## FePtNi2 (space group Cmmm)
PBEsol results
bulk modulus B0: 234 GPa

## ordered Zr0.5Ti0.5Se2 (space group P2/m)
PET-OMAD-S (machine-learned potential) results
remark: doubtful: it includes the strain energy of another functional's geometry
E_form: -1.23 eV per atom

## ε-FeSi (space group P213)
SevenNet-0 (machine-learned potential) results
average volume per atom: 11.0 Å3/atom

## TiO2, (101) film, about 10 Å thick
PBEsol results
conduction band minimum below the vacuum level: 4.65 eV

## Pb3ZrTi2O9 (space group Pm), niobium atom occupying a titanium lattice site (NbTi) (5-fold site), substituted fraction x = 1/4
PET-OMat-S+D3(BJ) (machine-learned potential) results
substitution energy: 1.54 eV

## ordered Ge0.5Si0.5O2 (space group Cmmm), (010) slab, 15.3 Å slab
HSE06@PBE results
computed bandgap energy: 4.19 eV

## Cr2VO4 (space group Fd-3m), neutral O vacancy, 28-atom cell
PBEsol results
average outward relaxation of the first-neighbor shell around the defect: -0.066 Å
maximum host-atom displacement Δr_max: 0.135 Å

## ilmenite-type LiNbO3 (space group R-3)
PET-OMat-S (machine-learned potential) results
average volume per atom: 11.6 Å3/atom
experiment: volume 11.26 Å³/atom (diffraction)

## ordered BiSeI0.5Br0.5 (space group Pmn21)
PET-OMAD-S (machine-learned potential) results
GH: 7.51 GPa
E_VRH: 19.57 GPa
maximum phonon frequency at Γ (simulation cell): 181.9 cm⁻¹
ν (Hill average): 0.303
longitudinal wave velocity of the polycrystalline aggregate: 1.943 km/s
transverse elastic wave velocity in the polycrystal: 1.033 km/s

## ReMoO6 (space group P4mm), tantalum atom occupying a molybdenum lattice site (TaMo), substituted fraction x = 1/4
r²SCAN results
substitution energy: -2.80 eV

## TaPtS2Se2 (space group P-3m1), neutral S vacancy, 24-atom cell, from the pure elements
MACE-MPA-0 (machine-learned potential) results
remark: doubtful: it includes the strain energy of another functional's geometry
E_f: 1.51 eV

## HgZnSiS4 (space group I-4)
HSEsol results
computed largest spacing between adjacent energy levels near the Fermi level: 2.693 eV
computed occupied-unoccupied gap: 2.693 eV

## BaLaGaO4 (space group P212121), cadmium atom occupying a gallium lattice site (CdGa), substituted fraction x = 1/4
LAK results
M_tot per cell: 1 μB
largest atomic spin magnetic moment: 0.270 μB

## CoNiAl5 (space group Cm), (010) slab, 4.2 Å slab
PBEsol results
electronic DOS in a window of about ±0.2 eV centered on the Fermi energy: 0.735 states/eV per atom

## CdZn4S4Te (space group R3m), (11-20) surface, 8.0 Å film
PBE+D3(BJ) results
computed bandgap energy: 1.93 eV

## ordered Mg0.5Zn0.5O (space group P3m1), (11-20) slab, 8.2 Å slab
HSE03 results
conduction band minimum below the vacuum level: 3.21 eV